How well do first-principles methods describe Yb3Ge8 (P-1)?

Volume
- calculated, DFT-r2SCAN: 21.25 Å³/atom
- lab: 21.10 Å³/atom (diffraction)